DFT results

HSE gives KIF2 (P63/mmc) (+1.5% biaxial strain in the (10-10) plane) a lattice constant c of 12.80 Å, a density of 3.118 g/cm³, a mean distance to the nearest neighbour of 2.269 Å, a shortest distance from K to its first shell of neighbours of 2.758 Å, a longest distance from K to its first shell of neighbours of 2.792 Å and a strain normal to the (10-10) plane of -1.353 %.
r²SCAN predicts that Sc2TeS (R3m) (-1% biaxial strain in the (11-20) plane) has a lattice constant c of 19.97 Å, a density of 4.972 g/cm³, a mean distance to the nearest neighbour of 2.652 Å, a shortest distance from S to its first shell of neighbours of 2.543 Å, a longest distance from S to its first shell of neighbours of 2.621 Å and a strain normal to the (11-20) plane of 0.713 %.
GGA-PBEsol predicts that cesium potassium oxide (CsKO) (R3m) (remark: doubtful) has a lattice constant c of 18.73 Å.
As measured, unstrained ScTe (NiAs type, P63/mmc) has a = 4.12, c = 6.748 Å (298 K). As measured, unstrained ScTe (hexagonal, P63/mmc) has a density of 5.65 g/cm³ (298 K). r²SCAN predicts that NiAs-type ScTe (-1% uniaxial strain along [1-100]) has a lattice constant c of 6.958 Å, a density of 5.612 g/cm³, a mean distance to the nearest neighbour of 2.941 Å, a shortest distance from Sc to its first shell of neighbours of 2.941 Å, a longest distance from Sc to its first shell of neighbours of 2.947 Å and a mean transverse strain of 0.273 %.
r²SCAN gives KClF6 (R-3) (+2.25% uniaxial strain along [11-20]) a lattice constant c of 7.087 Å, a density of 2.749 g/cm³, a mean distance to the nearest neighbour of 1.927 Å, a shortest distance from F to its first shell of neighbours of 1.795 Å, a longest distance from F to its first shell of neighbours of 1.797 Å and a mean transverse strain of -0.462 %.
HSE gives calcium magnesium arsenide (CaMg5As4) (P-3m1) (-1.5% biaxial strain in the (10-10) plane) a lattice constant c of 13.63 Å, a density of 3.505 g/cm³, a mean distance to the nearest neighbour of 2.681 Å, a shortest distance from Ca to its first shell of neighbours of 3.030 Å, a longest distance from Ca to its first shell of neighbours of 3.075 Å and a strain normal to the (10-10) plane of 1.148 %.
HSE gives GaAl2NP2 (P3m1) (+1% biaxial strain in the (0001) plane) (remark: doubtful: the cell may not be fully relaxed) a lattice constant c of 8.976 Å and a strain normal to the (0001) plane of -0.303 %.
r²SCAN predicts that NiAuSn (I4/mmm) (-1.5% uniaxial strain along [100]) has a lattice constant c of 12.61 Å, a density of 12.06 g/cm³, a mean distance to the nearest neighbour of 2.669 Å, a shortest distance from Ni to its first shell of neighbours of 2.646 Å, a longest distance from Ni to its first shell of neighbours of 2.860 Å and a mean transverse strain of 0.530 %.
Measurements on unstrained TlAsF6 (R-3) find a = 7.508, c = 7.674 Å (single crystal, 200 K, single-crystal X-ray diffraction). r²SCAN gives TlAsF6 (R-3) (+1.5% biaxial strain in the (11-20) plane) a lattice constant c of 7.638 Å, a density of 5.278 g/cm³, a mean distance to the nearest neighbour of 1.894 Å, a shortest distance from As to its first shell of neighbours of 1.741 Å, a longest distance from As to its first shell of neighbours of 1.744 Å and a strain normal to the (11-20) plane of -0.961 %.
HSE gives rubidium sodium arsenide (RbNa2As) (R-3m) (remark: doubtful: two programs disagree under PBEsol) a lattice constant c of 17.19 Å.
HSE gives Cd3ZnSeTe3 (R3m) (-1.5% biaxial strain in the (10-10) plane) a lattice constant c of 43.45 Å, a density of 5.684 g/cm³, a mean distance to the nearest neighbour of 2.682 Å, a shortest distance from Cd to its first shell of neighbours of 2.695 Å, a longest distance from Cd to its first shell of neighbours of 2.814 Å and a strain normal to the (10-10) plane of 1.423 %.
r²SCAN gives calcium manganese rhodium phosphide (CaMnRhP2) (I-4m2) (+0.5% uniaxial strain along [100]) a lattice constant c of 9.846 Å, a density of 5.586 g/cm³, a mean distance to the nearest neighbour of 2.444 Å, a shortest distance from Mn to its first shell of neighbours of 2.280 Å, a longest distance from Mn to its first shell of neighbours of 2.289 Å and a mean transverse strain of -0.162 %.
r²SCAN gives intermetallic HfTiCu (I4mm) (+3% uniaxial strain along [100]) a lattice constant c of 10.65 Å, a density of 9.429 g/cm³, a mean distance to the nearest neighbour of 2.731 Å, a shortest distance from Ti to its first shell of neighbours of 2.663 Å, a longest distance from Ti to its first shell of neighbours of 3.365 Å and a mean transverse strain of -0.970 %.
When unstrained LiBeAs (ZrSiS type, P4/nmm) is measured, a = 3.749, c = 6.219 Å (single crystal, X-ray diffraction) and the density is 3.41 g/cm³ (single crystal). GGA-PBEsol gives lithium beryllium arsenide (LiBeAs) (P4/nmm) (-3% biaxial strain in the (100) plane) a lattice constant c of 5.968 Å, a density of 3.751 g/cm³, a mean distance to the nearest neighbour of 2.363 Å, a shortest distance from As to its first shell of neighbours of 2.272 Å, a longest distance from As to its first shell of neighbours of 2.321 Å and a strain normal to the (100) plane of 0.589 %.
r²SCAN gives magnesium zinc oxide (MgZn3O4) (I-42m) (+1% uniaxial strain along [100]) a lattice constant c of 9.063 Å, a density of 4.981 g/cm³, a mean distance to the nearest neighbour of 1.968 Å, a shortest distance from Mg to its first shell of neighbours of 1.961 Å, a longest distance from Mg to its first shell of neighbours of 1.961 Å and a mean transverse strain of -0.435 %.
In the lab, unstrained GaS (P63/mmc) shows a = 3.587, c = 15.492 Å (quoted experimental value). In the lab, unstrained GaS (hexagonal (lamellar), P63/mmc) shows a density of 3.86 g/cm³. r2SCAN+D3(BJ) gives β-GaS (P63/mmc) (+1% uniaxial strain along [11-20]) a lattice constant c of 15.47 Å, a density of 3.910 g/cm³, a mean distance to the nearest neighbour of 2.325 Å, a shortest distance from S to its first shell of neighbours of 2.325 Å, a longest distance from S to its first shell of neighbours of 2.332 Å and a mean transverse strain of -0.243 %.
r²SCAN gives aluminum indium phosphide (Al2InP3) (P6_322) (-2.4% biaxial strain in the (10-10) plane) a lattice constant c of 5.879 Å, a density of 4.168 g/cm³, a mean distance to the nearest neighbour of 2.538 Å, a shortest distance from Al to its first shell of neighbours of 2.490 Å, a longest distance from Al to its first shell of neighbours of 2.671 Å and a strain normal to the (10-10) plane of 2.299 %.
r²SCAN predicts that intermetallic Co2PtNi (I4/mmm) (-2% biaxial strain in the (100) plane) has a lattice constant c of 7.314 Å, a density of 12.90 g/cm³, a mean distance to the nearest neighbour of 2.533 Å, a shortest distance from Ni to its first shell of neighbours of 2.528 Å, a longest distance from Ni to its first shell of neighbours of 2.616 Å and a strain normal to the (100) plane of 3.418 %.
HSE gives CaInVF6 (P312) (-2.25% uniaxial strain along [0001]) (remark: doubtful: two programs disagree under PBEsol) a lattice constant c of 5.710 Å.
r²SCAN predicts that In6As5N (P31m) (-1% biaxial strain in the (10-10) plane) has a lattice constant c of 6.778 Å, a density of 5.842 g/cm³, a mean distance to the nearest neighbour of 2.432 Å, a shortest distance from As to its first shell of neighbours of 2.590 Å, a longest distance from As to its first shell of neighbours of 2.695 Å and a strain normal to the (10-10) plane of 0.854 %.
r²SCAN predicts that Au3Hg2 (I4/mmm) (remark: doubtful) has a lattice constant c of 20.58 Å.
r²SCAN gives Ag5Sn (R32) (+2.4% biaxial strain in the (10-10) plane) a lattice constant c of 14.82 Å, a density of 9.759 g/cm³, a mean distance to the nearest neighbour of 2.880 Å, a shortest distance from Ag to its first shell of neighbours of 2.872 Å, a longest distance from Ag to its first shell of neighbours of 3.018 Å and a strain normal to the (10-10) plane of -2.384 %.
r²SCAN gives lead tin oxide (PbSnO3) (R-3) (remark: doubtful: two programs disagree under PBEsol) a lattice constant c of 20.45 Å.
r²SCAN predicts that indium gallium antimonide (InGa5Sb6) (P3m1) (-3% biaxial strain in the (10-10) plane) has a lattice constant c of 21.02 Å, a density of 5.768 g/cm³, a mean distance to the nearest neighbour of 2.625 Å, a shortest distance from In to its first shell of neighbours of 2.728 Å, a longest distance from In to its first shell of neighbours of 2.767 Å and a strain normal to the (10-10) plane of 1.966 %.